DFT results

Crystal	Space group	Case	Theory	Remark	Result	experiment
rock-salt CdS (001)	-	10.8 Å thick film	HSE06	-	electron affinity 4.37 eV	CdS (P63mc): electron affinity 4.66 eV (photoemission ionisation energy minus band gap)
ordered Cs0.5K0.5HF2	I422	-	r²SCAN	-	calculated band gap 7.41 eV	-
CrMo3N4	P-3m1	point defect Co_Cr, substitution level 1/4	HSE06	-	net spin moment of the cell 10.84 μB; largest spin moment on one atom 2.374 μB	-
PdSe2	Pa-3	(010) surface, 6.3 Å film	SevenNet-l3i5 (machine-learned potential)	-	surface energy 0.04 J/m²	-
FeCo (110)	Pm-3m	5.9 Å thick film	PBE	doubtful: it includes the strain energy of another functional's geometry	surface energy 2.30 J/m²	-
HfSiTe4 (110)	Cmc21	3.8 Å thick film	LAK	-	ionization energy 5.24 eV	-
ordered W0.5Mo0.5Si2 (110)	P4/mmm	9.0 Å thick film	PBEsol	-	density of states within about 0.2 eV of the Fermi level 0.455 states/eV per atom	-
MoHfC	Pnma	point defect V_Mo×, 24 atoms per supercell, pure elements as reference	PBE	-	formation energy 3.70 eV	-
BiSbSe2Te	-	S substituting for Se (next to 1 Bi and 2 Sb) in a sheet, 1 in 8	HSE06@PBE	-	calculated widest gap near the Fermi level 1.390 eV; calculated gap between filled and empty levels 1.390 eV	-
SiO2	Imma	point defect V_Si×, 36-site supercell	LDA	-	calculated widest gap near the Fermi level 4.932 eV; calculated gap between filled and empty levels 0.226 eV	undoped SiO2 (amorphous, fused silica): band gap 9.0 eV (298 K)
Si5CGe4 (100)	Imm2	7.5 Å thick film	PBEsol0	-	ionization energy 5.38 eV	-
MoCo3	Pm-3m	(111) surface, 4.1 Å film	r²SCAN	doubtful: it includes the strain energy of another functional's geometry	surface energy 2.42 J/m²	-